Computed values

monoclinic ZnSb2F8 in C2/m, No. 12, holes / HSE06 with spin–orbit coupling / S at carrier concentration 1e+18 cm⁻³ and T = 300 K: 716 uV/K / S at carrier concentration 1e+19 cm⁻³ and T = 300 K: 518 uV/K / S at carrier concentration 1e+20 cm⁻³ and T = 300 K: 322 uV/K / S at carrier concentration 1e+21 cm⁻³ and T = 300 K: 136 uV/K
C15 NbCr2 / DFT-r2SCAN / atomic volume: 14 A^3/atom; vs observed: volume 14.13 Å³/atom (diffraction)